Simulation summary

crystal; space group; case; experimental value; theory; remark; result
LiLa₂VO₆; No. 14; -; -; r2SCAN; without LO-TO splitting; maximum zone-center phonon frequency (no LO-TO splitting) 720 cm-1
MnAs₂; No. 24; -; -; HSE06; -; calculated bandgap 1.09 eV
BaNi2Ge; P63/mmc; -; -; r2SCAN; -; magnetic moment 0.00 μ_B/atom
Rb₂AgAsCl₆; No. 87; -; -; r²SCAN+rVV10; -; average volume per atom 26.8 A^3/atom
TiMo; Pm-3m; -; -; r2SCAN; -; calculated bandgap 0.00 eV
B1 YP; -; -; volume = 22.69 Å³/atom (diffraction); r2SCAN; -; average volume per atom 22.9 A^3/atom
TlRaCoF₆; No. 216; -; -; r²SCAN+U; -; "volumetric mass density 7.04 g/cm³; signed distance to the hull of all other phases (positive above) 40 meV atom⁻¹"
CaIrAs; No. 198; -; -; r2SCAN; -; "volumetric mass density 7.86 g/cm³; signed distance to the hull of all other phases (positive above) 34 meV atom⁻¹; atomization energy per atom 4.88 eV per atom; D(EF) 0.20 per eV per atom"
BeSiN₂; No. 26; -; -; r2SCAN; -; conduction-band effective mass 0.48 m0
Ru₂PdBe₂; No. 139; -; -; PBEsol; -; "logarithmic average phonon frequency ω_log 25.3 meV; λL (clean limit) 51 nm; superconducting coherence length in the clean limit 310 nm; Fermi-surface variation of the superconducting energy gap Δ 67 %; electron–phonon coupling constant times mean square phonon energy 404 meV²"
rock-salt BaTe; -; temperature: 300, bands: hse06, carriers: electrons, doping: 19; -; strained cells' levels (r²SCAN, without spin-orbit coupling); -; electron DP constant 3.6 eV
YCuAs₂; No. 129; -; -; r²SCAN, for the best-conducting or the mean polarisation; above a zero of ε1 at 2.27 eV that is too damped to count; energy ħω_pl of the lowest plasma resonance (highest-conductivity or mean polarisation) 16.96 eV
HfWB2; Amm2; wavelength: 633, thickness: 10; -; PBEsol; -; "minimum ħω_p over polarizations 2.89 eV; intermediate-to-maximum principal plasma frequency ratio 0.93; 633 nm reflectivity 58 %; localised surface plasmon Q factor (−ε1/ε2) for 633 nm light 0.00; L* colour parameter 78; CIELAB red–green component 0.00"
ullmannite-type NiSbSe; -; -; -; r²SCAN+rVV10; -; heat of formation -0.33 eV per atom
CsHg₂Cl₅; No. 157; -; -; r²SCAN+rVV10; without LO-TO splitting; maximum zone-center phonon frequency (no LO-TO splitting) 292 cm-1
demicheleite-(Cl) (BiSCl); Pnma; -; -; r²SCAN, of the electrons alone, at long wavelengths; -; "birefringence magnitude 0.454; index of refraction 2.591"
KNaSe₃; No. 36; -; -; r²SCAN+rVV10; -; average volume per atom 27.1 A^3/atom
NaDyTi₂O₆; No. 26; -; -; DD-RSH-CAM; 4f levels left out; calculated bandgap 5.64 eV
Lu₂AgCuTe₄; No. 156; -; -; HSE06; -; calculated smallest valence-to-conduction band separation at the same k-point 2.17 eV
RbMgSF; No. 119; -; -; r²SCAN+rVV10; -; "volumetric mass density 3.49 g/cm³; signed distance to the hull of all other phases (positive above) 190 meV atom⁻¹; atomization energy per atom 3.88 eV per atom"
LiTc₃Pt₂; No. 187; -; -; linear response in PBEsol; -; electron-phonon coupling constant λ 0.75
CsSc(SO₄)₂; No. 147; -; CsSc(SO4)2 (trigonal, anhydrous alum type, P321): density = 3.065 g/cm³ (293 K, pycnometry); r²SCAN+rVV10; -; "volumetric mass density 3.25 g/cm³; signed distance to the hull of all other phases (positive above) -39 meV atom⁻¹; atomization energy per atom 5.10 eV per atom"
NaTlBi₂; No. 139; -; -; r²SCAN+rVV10; -; magnetic moment 0.00 μ_B/atom
Li₂WO₄; No. 13; -; Li2WO4 (trigonal, R-3): formation enthalpy = -1604 kJ/mol; r2SCAN; -; heat of formation -2.34 eV per atom
Sn₃RuMoO₄; No. 160; -; -; PBE; -; heat of formation -1.13 eV per atom
Cs₂AlAs₃O₁₂; No. 166; -; -; r2SCAN; -; heat of formation -1.36 eV per atom
AgBiSCl2; Cmcm; -; -; HSE06; -; calculated smallest valence-to-conduction band separation at the same k-point 2.03 eV
Pd₂AuIn; No. 139; -; -; r2SCAN; -; "phonon-limited resistivity along the most conductive direction at room temperature 2.80 uOhm cm; maximum-to-minimum directional resistivity ratio 1.99; phonon contribution to the resistivity at 77 K (Ziman formula, r2SCAN meta-GGA) 0.83 uOhm cm; temperature coefficient of the phonon-limited resistivity at room temperature in r2SCAN 0.35 % per K; electron transport lifetime τtr at room temperature (Drude model, r2SCAN) 26.0 fs; plasma energy ħω_p (r2SCAN) 6.71 eV"
Th₅Sn₃; No. 193; -; -; r²SCAN, from the Fermi surface; -; average plasma frequency ωp 2.68 eV
RbInAl₂Te₄; No. 97; -; -; r²SCAN+rVV10; -; magnetic moment 0.00 μ_B/atom
CsCl-type ThBi; -; -; -; PBEsol; -; heat of formation -0.59 eV per atom
AgIn2SbBr6; Fm-3m; -; -; HSE06; -; calculated smallest valence-to-conduction band separation at the same k-point 2.30 eV